{"formula": "cubic ordered NbW0.5Mo0.5", "sg": "F-43m, cubic", "xc": "DFT-r2SCAN", "volume per atom [Å^3/atom]": 16.7}
{"formula": "monoclinic C3CoN2PSr3", "sg": "Pm, monoclinic", "xc": "DFT-PBEsol", "volume per atom [Å^3/atom]": 18.6}
{"formula": "monoclinic Cd2MnNbO6", "sg": "C2, monoclinic", "xc": "DFT-r2SCAN", "remark": "not the ground state", "volume per atom [Å^3/atom]": 11.7}
{"formula": "orthorhombic GeSe (germanium(II) selenide)", "sg": "Imm2, orthorhombic", "xc": "PET-OMat-S (machine-learned potential)", "volume per atom [Å^3/atom]": 27.0, "measured": "GeSe (Pnma): volume 22.57 Å³/atom (diffraction)"}
{"formula": "monoclinic Ag3BaCaO6Sr", "sg": "Cm, monoclinic", "xc": "r2SCAN-L", "volume per atom [Å^3/atom]": 15.2}
{"formula": "orthorhombic LaS2 (lanthanum disulphide)", "sg": "Immm, orthorhombic", "xc": "N12", "volume per atom [Å^3/atom]": 25.6, "measured": "LaS2 (Pnma): volume 22.93 Å³/atom (diffraction)"}
{"formula": "orthorhombic IrMo4RuW2", "sg": "Pmmm, orthorhombic", "xc": "DFT-r2SCAN", "volume per atom [Å^3/atom]": 15.3}
{"formula": "monoclinic Ag2AsCu4PS8", "sg": "Pm, monoclinic", "xc": "DFT-r2SCAN", "volume per atom [Å^3/atom]": 18.9}
{"formula": "Sr2ZnNAs", "sg": "P21/m", "xc": "DFT-r2SCAN", "volume per atom [Å^3/atom]": 22.7}
{"formula": "Ti4AgZn", "sg": "P4/mmm", "xc": "PET-OMat-S (machine-learned potential)", "volume per atom [Å^3/atom]": 16.8}
{"formula": "tetragonal AsBi3Mg4Rb4", "sg": "I4mm, tetragonal", "xc": "DFT-r2SCAN", "volume per atom [Å^3/atom]": 34.3}
{"formula": "ScHfTi6", "sg": "Amm2", "xc": "MACE-MPA-0 (machine-learned potential)", "volume per atom [Å^3/atom]": 18.5}
{"formula": "cubic OScZr3", "sg": "Pm-3m, cubic", "xc": "AM05", "volume per atom [Å^3/atom]": 18.2}
{"formula": "monoclinic As2Ca", "sg": "P21/m, monoclinic", "xc": "DFT-PBEsol", "volume per atom [Å^3/atom]": 22.0}
{"formula": "tetragonal AgBa5Zn4", "sg": "P4/mmm, tetragonal", "xc": "PET-OMAD-S (machine-learned potential)", "volume per atom [Å^3/atom]": 32.0}
{"formula": "rhombohedral Ge2N4Sn", "sg": "R3m, rhombohedral", "xc": "SevenNet-0 (machine-learned potential)", "volume per atom [Å^3/atom]": 11.5}
{"formula": "Mg3WN4", "sg": "C2/m", "xc": "DFT-HSE06", "volume per atom [Å^3/atom]": 12.1}
{"formula": "Fe3PtN", "sg": "Pm-3m", "xc": "DFT-r2SCAN", "volume per atom [Å^3/atom]": 11.4}
{"formula": "tetragonal Ag2AsSbSr", "sg": "P4/nmm, tetragonal", "xc": "PET-MAD-S 1.6 (machine-learned potential)", "volume per atom [Å^3/atom]": 24.2}
{"formula": "orthorhombic Cu2YZn", "sg": "Pnma, orthorhombic", "xc": "DFT-PBEsol", "volume per atom [Å^3/atom]": 16.2}
{"formula": "cubic ordered V3Te0.5Se0.5", "sg": "Pm-3, cubic", "xc": "DFT-r2SCAN", "volume per atom [Å^3/atom]": 13.8}
{"formula": "tetragonal FePd2RuSc4", "sg": "P4/mmm, tetragonal", "xc": "DFT-PBEsol", "volume per atom [Å^3/atom]": 16.2}
{"formula": "La3NPBi", "sg": "P21/m", "xc": "DFT-PBEsol", "volume per atom [Å^3/atom]": 29.8}
{"formula": "monoclinic Al4Cu2Ti3", "sg": "C2/m, monoclinic", "xc": "r2SCAN+rVV10", "volume per atom [Å^3/atom]": 14.9}